DFT results

InO4Ta [I41/a, No. 88] by HISS (remark: without LO-TO splitting) → ω_max(Γ) 835 cm-1; vs lab value: InO4Ta (P2/c): highest zone-centre phonon 829 cm⁻¹ (powder, Raman scattering)
IrRuSc2 [Fm-3m, No. 225] by TPSS → cell volume per atom 16.4 A^3/atom
GeSn [Pmna, No. 53], ε_[010] = +1%, uniaxial by HSE06 → cell volume per atom 28.8 A^3/atom
Fe5Hf [F-43m, No. 216], ε_[110] = +3.6%, uniaxial by PBEsol+SOC → density of electronic states g(E) within roughly 0.2 eV on either side of the Fermi level 0.741 states/eV per atom, maximum spin magnetic moment on a single atom 2.863 μB, highest atom-resolved orbital moment mL in absolute value 0.062 μB
BaLa4O10SrZn2 [I422, No. 97] by HSE06+BSE (remark: doubtful) → ground-state direct-exciton binding energy 0.454 eV, refractive index at λ = 589 nm from the Bethe–Salpeter equation 2.139
Al3LaPt4 [R-3m, No. 166], (11-20)-plane biaxial strain: +2.25% by r2SCAN → cell volume per atom 18.2 A^3/atom
Ge2Mo3Zr [I4mm, No. 107] by PET-MAD-S 1.6 (machine-learned potential) (remark: doubtful: it relaxed to a cell whose proportions differ from the given one's by over 8%) → formation enthalpy -0.23 eV/atom
Ba3BrCl5 [Amm2, No. 38] by PBEsol → orientationally averaged electronic relative permittivity εr,∞ 3.463, zero-frequency electronic refractive index (directional average) 1.861
Hf2O8TiZr [Cmm2, No. 35], (001)-plane biaxial strain: -2.4% by HSE06 → calculated VBM–CBM gap 4.42 eV
Al4As3Sb [R3m], on the lattice of Ga4As3Sb by MACE-MPA-0 (machine-learned potential) (remark: without LO-TO splitting) → ω_max(Γ) 345 cm-1
CoIr7 [Fm-3m, No. 225] by HISS → cell volume per atom 13.7 A^3/atom
SrAgO2 [C2/m], +2.4% uniaxial strain along [001], other dimensions held by r²SCAN+D3(BJ) (remark: without LO-TO splitting) → ω_max(Γ) 510 cm-1
Ba4O3Te [Pm-3m, No. 221] by OFR2 (remark: doubtful: the cell and its end members may not have kept one structure) → energy relative to the composition-weighted average of BaO and BaTe in their Fm-3m forms 538.8 meV per atom
Mo4TaW3 [Pmmm, No. 47] by r2SCAN → bulk resistivity at room temperature 4.7 uOhm cm
BeMgSe2 [I-42d, No. 122] by PBEsol → zero-frequency electronic refractive index (directional average) 2.355, Δn (ne − no) -0.012
Ba2O4Pt [Cmmm, No. 65] by r2SCAN (remark: without LO-TO splitting) → ω_max(Γ) 521 cm-1